First-principles data

Task: estimate the DFT-PBEsol result for ordered CsCl<sub>0.2</sub>Br<sub>0.8</sub>(100) surface (I4/m) (film 5.6 angstroms in thickness).
Answer: theoretical lowest direct bandgap 4.153 eV

Q: What does hybrid DFT (HSE06) give for wurtzite lithium chloride?
A: The theoretical lowest direct bandgap is 7.258 eV.
As measured, LiCl (NaCl structure, Fm-3m) has a band gap of 9.4 eV.

Task: estimate the DFT (LDA) result for ordered PtSe<sub>0.25</sub>S<sub>1.75</sub> (P3m1).
Answer: theoretical lowest direct bandgap 0.724 eV

Q: What does HSE06@PBE give for phenacite-type germanium(IV) nitride(0001) surface (film 6.2 angstroms in thickness)?
A: The theoretical lowest direct bandgap is 2.403 eV.

Task: estimate the hybrid DFT (HSE06) result for Ge<sub>2</sub>SbScSe<sub>5</sub> (P3m1).
Answer: theoretical lowest direct bandgap 0.983 eV

Task: estimate the DFT (LDA) result for AlN<sub>3</sub>ScY(11-20) surface (P3m1) (film 9.5 angstroms in thickness).
Answer: theoretical lowest direct bandgap 1.247 eV

Task: estimate the PBEsol+D3(BJ) result for SeTe<sub>5</sub>(100) surface (P2) (film 11.6 angstroms in thickness).
Answer: theoretical lowest direct bandgap 0.478 eV

Q: What does PBE+D3 give for Cl<sub>3</sub>KNa<sub>2</sub>(010) surface (Immm) (film 14.8 angstroms in thickness)?
A: The theoretical lowest direct bandgap is 5.000 eV.

Q: What does DFT-PBEsol give for ordered Hf<sub>0.5</sub>Ti<sub>0.5</sub>O<sub>2</sub> (Pmn2<sub>1</sub>)?
A: The theoretical lowest direct bandgap is 3.564 eV.

Q: What does HSE06@PBE give for ordered In<sub>0.5</sub>Al<sub>0.5</sub>YN<sub>2</sub> (P3m1)?
A: The theoretical lowest direct bandgap is 2.086 eV.

Q: What does vdW-DF-C09 give for Pb5SSe2Te2 (R3m)?
A: The theoretical lowest direct bandgap is 0.506 eV.

Task: estimate the DFT-PBE result for ordered Cd<sub>0.5</sub>Hg<sub>0.5</sub>Se<sub>0.5</sub>Te<sub>0.5</sub>(11-20) surface (R3m) (film 4.6 angstroms in thickness).
Answer: theoretical lowest direct bandgap 1.557 eV

Task: estimate the DFT-PBE result for the (010) surface of Ag2S (Cmcm) (6.9 Å film).
Answer: theoretical lowest direct bandgap 1.824 eV
Experiment gives bulk Ag2S (P21/c) a band gap of 1.14 eV.

Task: estimate the HSE06@PBE result for a 2D slab of ordered GeS<sub>0.5</sub>Se<sub>0.5</sub> (Pmc2<sub>1</sub>) (number of layers: 1).
Answer: theoretical lowest direct bandgap 1.802 eV
In experiments on bulk GeS0.5Se0.5 (alloy, Pnma), the smallest direct gap is 1.38 eV (polarised absorption and photoreflectance).

Q: What does DFT (r2SCAN) give for InO<sub>3</sub>Sc(11-20) surface (R3c) (film 8.1 angstroms in thickness)?
A: The theoretical lowest direct bandgap is 2.574 eV.

Task: estimate the DFT-PBEsol result for orthorhombic barium chloride(001) surface (Pnma) (film 18.7 angstroms in thickness).
Answer: theoretical lowest direct bandgap 5.002 eV